Simulation summary

| Crystal | Symmetry | System | Theory | Remark | Result | measured |
|---|---|---|---|---|---|---|
| NiPt3GeSi3 | Pm | pressurized to 7.5 GPa | DFT (PBEsol) | - | cell parameter a 5.424 Å; cell length b 3.524 Å; lattice constant c 5.831 Å; mass per unit volume 11.93 g/cm^3; average distance from each atom to its closest neighbor 2.361 Å; distance from nickel to the closest atom in its first coordination shell 2.338 Å | - |
| B2PN | - | isolated sheet, both in-plane lattice constants changed by -3% | DFT (PBEsol) | - | conduction band minimum below the vacuum level 3.08 eV | - |
| NiCo2Si6 | Cmmm | - | GFN1-xTB (tight binding) | - | atomic volume 14.0 Å³/atom | - |
| CoNaCs2F6 | R-3m | (0001)-plane biaxial strain: +0.5% | DFT (PBE) | - | highest spin magnetic moment among all atomic sites 1.835 μB | - |
| LiNaSe | F-43m | - | DFT (PBE) | - | hole conductivity effective mass (directional harmonic mean) 0.710 m₀ | - |
| Sn7Zn5 | I4mm | - | PET-MAD-S 1.6 (machine-learned potential) | - | E_f 0.20 eV atom⁻¹ | - |
| TiGeSi | F222 | uniaxially strained by +3% along [100], zero transverse strain | DFT (PBEsol) | - | near-Fermi-level density of states (DOS, window half-width ≈ 0.2 eV) 0.356 states/eV per atom; energy relative to the unstrained structure 9.939 meV atom⁻¹; uniaxial stress (+ tensile, − compressive) 7.711 GPa | - |
| B3 ZnO | - | -3% strain applied along the [111] axis | DFT (PBEsol) | - | atomic volume 11.7 Å³/atom | unstrained ZnO (P63mc): volume 11.80 Å³/atom (diffraction) |
| CoSi | F-43m | - | RPBE | - | near-Fermi-level density of states (DOS, window half-width ≈ 0.2 eV) 0.515 states/eV per atom; average Fermi velocity 5.616 10⁵ m/s | - |
| TiZr2Pb3O9 | Pm | - | SevenNet-0+D3(BJ) (machine-learned potential) | without LO-TO splitting | maximum zone-center phonon frequency (no LO-TO splitting) 718 cm-1 | - |
| HfV4N5 | I4/m | - | PET-OMat-S (machine-learned potential) | - | elastic stiffness c44 107.8 GPa; Poisson's ratio from the Hill-averaged bulk and shear moduli 0.260; longitudinal sound velocity vl (polycrystalline) 7.541 km/s; isotropic aggregate VS 4.294 km/s; ΘD (elastic) 669.4 K | - |
| GeSnPCl | R3m | - | PET-OMat-S (machine-learned potential) | doubtful: it relaxed to a cell whose proportions differ from the given one's by over 8% | E_f -0.32 eV atom⁻¹ | - |
| GeSi3O8 | C2/m | - | PBE+D3(BJ) | - | hole conductivity effective mass (directional harmonic mean) 1.265 m₀ | - |
| Pt2ThSi2 | P4/nmm | - | CHGNet 0.3.0 (machine-learned potential) | without LO-TO splitting | maximum zone-center phonon frequency (no LO-TO splitting) 301 cm-1 | - |
| Ti3NiSi4 | Pmm2 | at 16 GPa | PET-MAD-S 1.6 (machine-learned potential) | - | atomic volume 12.3 Å³/atom | - |
| SnSrO3 | P4/mbm | - | DFT-LDA | - | E_f -2.63 eV atom⁻¹ | - |
| FeTlO3 | R-3c | (10-10)-plane biaxial strain: -1% | MACE-MPA-0 (machine-learned potential) | - | energy relative to the unstrained structure -0.750 meV atom⁻¹; mean in-plane stress σ∥ (positive = tensile) 1.185 GPa | - |
| In2PAs | P3m1 | -0.5% strain applied along the [0001] axis | DFT (PBEsol) | - | wavenumber of the lowest-lying optical phonon at the Brillouin zone centre (negative if imaginary) 43.82 cm-1 | - |
| pyrite RuS2 | Pa-3 | using the NiS2 cell parameters | HSE06 hybrid DFT | - | calculated Eg^dir 1.958 eV | unstrained RuS2 (Pa-3): smallest direct gap 1.85 eV |
| Al3InO6 | Cm | - | DFT (PBEsol) | - | distance from aluminum to the closest atom in its first coordination shell 1.754 Å; distance from Al to its farthest first-shell neighbor 2.058 Å | - |
| Se | Pbam | - | optB86b-vdW | - | atomic volume 24.2 Å³/atom | Se (P21/c): volume 30.28 Å³/atom (diffraction) |
| PbSb | P-6m2 | - | TPSS | - | atomic volume 29.0 Å³/atom | - |
| Ta2O5 | I4/mmm | - | DFT (PBE) | - | calculated Eg^dir 1.739 eV | Ta2O5 (Amm2): band gap 4.0 eV (powder, diffuse reflectance) |
| Pb4CdSe3Te2 | Cm | - | DFT (PBE) | - | isotropic aggregate VS 1.314 km/s; ΘD (elastic) 140.7 K | - |